C2H12FeN10O6 (P-1): theory against experiment

Volume: calculated: r2SCAN+rVV10 8.95 Å³/atom | measured: 9.81 Å³/atom (273 K, diffraction)